First-principles data

silicon(IV) sulfide (Pna2_1, no. 33), ε_biax = +1.5% in the (001) plane, all other strains zero
functional: r2SCAN
remark: without LO-TO splitting
ω_max(Γ): 568 1/cm
experiment: unstrained SiS2 (bulk chain structure of edge-sharing tetrahedra, Ibam): highest zone-centre phonon = 630 cm⁻¹ (Raman)

RuB (P63/mmc)
functional: HSEsol
remark: without LO-TO splitting
ω_max(Γ): 599 1/cm

zirconium sulfocarbide (R3m, no. 160)
functional: PBEsol
remark: without LO-TO splitting
ω_max(Γ): 577 1/cm

Ba2BiSbO6 (R-3, no. 148)
functional: r2SCAN
remark: without LO-TO splitting
ω_max(Γ): 685 1/cm

Rb2PdF3Br (Amm2)
functional: SevenNet-0 (machine-learned potential)
remark: without LO-TO splitting
ω_max(Γ): 506 1/cm

Rb3SeO4H (P-43m, no. 215), at the lattice parameters of Cs3SeO4H
functional: r2SCAN+D4
remark: without LO-TO splitting
ω_max(Γ): 825 1/cm

TaCu2In (Fm-3m), +3% biaxial strain in the (110) plane
functional: HSE06
remark: without LO-TO splitting
ω_max(Γ): 189 1/cm

ordered BeMgS0.5Te1.5 (P-4m2, no. 115)
functional: PBEsol
remark: without LO-TO splitting
ω_max(Γ): 479 1/cm